Calculated properties

## Th3P4-type Hf3N4, under uniaxial strain of -3% in the [110] direction
HISS results
volume: 10.5 Å³ per atom
observed: unstrained Hf3N4 (I-43d): volume = 10.75 Å³/atom (diffraction)

## KRhO2 (space group P-3m1, no. 164)
HSE06 results
volume: 12.7 Å³ per atom

## CdInSbTe (space group R3m, no. 160)
HSE06 results
theoretical bandgap energy: 0.74 eV

## MoBr3 (space group C2/m)
PBEsol+DMFT results
largest persistent d-electron local moment in the paramagnet: 2.814 μ_B
largest instantaneous d-shell magnetic moment: 3.034 μ_B

## MgZn3S3Te (space group P3m1, no. 156)
PET-MAD-S 1.6 (machine-learned potential) results
volume: 22.5 Å³ per atom

## YMgB4 (space group P6/mmm, no. 191), 1:1 superlattice
RPA@r²SCAN results
formation energy from the elements: -0.36 eV/atom

## Hf2In2N (space group R-3m, no. 166), at 12 gigapascals
PBEsol results
volume: 16.8 Å³ per atom

## TaCoGe (space group P4/nmm, no. 129)
HSE06 results
remark: without LO-TO splitting
maximum zone-center phonon frequency (no LO-TO splitting): 335 cm^-1

## Cd6ZnSe7 (space group R3m, no. 160)
PBEsol results
Debye characteristic temperature from elastic data: 190.1 K

## Sc5C3N (space group P63mc, no. 186), +1.5% shear deformation between [0001] and [1-100]
r²SCAN results
theoretical minimum vertical band gap: 0.216 eV

## Ti4GePN2 (space group P-6m2, no. 187)
PET-OMat-S (machine-learned potential) results
formation energy from the elements: -1.33 eV/atom

## BaAgZnIn (space group R3m)
PET-OMAD-S (machine-learned potential) results
remark: without LO-TO splitting
maximum zone-center phonon frequency (no LO-TO splitting): 164 cm^-1